Simulation summary

Compound & Symmetry & Case & Theory & Remark & Result & lab value \\
\hline
InAl3As2Sb2 & R3m & neutral Sb vacancy (site 2 of 2), 32-atom cell & r2SCAN meta-GGA & - & calculated largest energy gap near the Fermi level 0.208 eV & - \\
BaSc$_{2}$ZrO$_{6}$ & Pmn2$_{1}$ & - & HSE06 hybrid DFT & - & calculated largest energy gap near the Fermi level 5.671 eV; calculated electronic gap between occupied and empty levels 5.671 eV & - \\
anti-bixbyite Mg$_{3}$N$_{2}$ & - & Be-for-Mg substitution, 1 in 24 & BEEF-vdW & - & calculated largest energy gap near the Fermi level 1.627 eV; calculated electronic gap between occupied and empty levels 1.627 eV & undoped Mg3N2 (Ia-3): band gap = 2.8 eV \\
Ga2Al5As7 & R3m & - & HSE06 hybrid DFT & - & calculated largest energy gap near the Fermi level 1.928 eV; calculated electronic gap between occupied and empty levels 1.928 eV & - \\
MgSe$_{2}$ & R$\bar{3}$m & - & mTASK & - & calculated largest energy gap near the Fermi level 0.984 eV; calculated electronic gap between occupied and empty levels 0.984 eV & - \\
Hg$_{7}$BiO$_{8}$ & Cm & close pair & HSE06+D3(BJ) & - & calculated largest energy gap near the Fermi level 1.031 eV; calculated electronic gap between occupied and empty levels 1.031 eV & - \\
Cu2CdSiS2Se2 & C2 & - & DD-r2SCANH & - & calculated largest energy gap near the Fermi level 1.976 eV; calculated electronic gap between occupied and empty levels 1.976 eV & - \\
Ruddlesden–Popper Ba$_{3}$Sn$_{2}$O$_{7}$ & - & Fe-for-Sn substitution, 1 in 4 & N12-SX & doubtful & calculated largest energy gap near the Fermi level 1.311 eV & - \\
SrPdF$_{6}$ & R$\bar{3}$ & neutral Sr monovacancy, 32-atom cell & r2SCAN+D3(BJ)-ATM & - & calculated largest energy gap near the Fermi level 2.135 eV; calculated electronic gap between occupied and empty levels 0.000 eV & - \\
ordered Cd$_{0.875}$Zn$_{0.125}$Te & P3m1 & neutral interstitial O atom, 48-atom cell & PBE0 & - & calculated largest energy gap near the Fermi level 2.200 eV; calculated electronic gap between occupied and empty levels 2.200 eV & - \\
InPb$_{2}$I$_{5}$ & Fmmm & neutral I-on-Pb antisite defect (site 2 of 2), 32-atom cell & HSE06 hybrid DFT & doubtful & calculated largest energy gap near the Fermi level 1.196 eV & - \\
CuI & - & 2D form & DFT-LDA & - & calculated largest energy gap near the Fermi level 1.991 eV; calculated electronic gap between occupied and empty levels 1.991 eV & - \\
MnGa2O4 & I-4 & Fe substituting for Mn, 1 in 5 & HISS & doubtful & calculated largest energy gap near the Fermi level 2.918 eV & - \\
BeP$_{2}$ & C2/c & Ir-for-P substitution (site 1 of 5), 1 in 16 & GW (G₀W₀@r2SCAN) & - & calculated largest energy gap near the Fermi level 1.300 eV; calculated electronic gap between occupied and empty levels 1.300 eV & - \\
Rb$_{2}$PtH$_{6}$ & Fm$\bar{3}$m & - & HSE06 hybrid DFT & - & calculated largest energy gap near the Fermi level 5.060 eV; calculated electronic gap between occupied and empty levels 5.060 eV & - \\
ordered Ga$_{0.625}$Al$_{0.375}$As & P$\bar{4}$m2 & Bi-for-As substitution (next to 1 Al and 3 Ga), 1 in 32 & HSE06 hybrid DFT & - & calculated largest energy gap near the Fermi level 1.677 eV; calculated electronic gap between occupied and empty levels 1.677 eV & - \\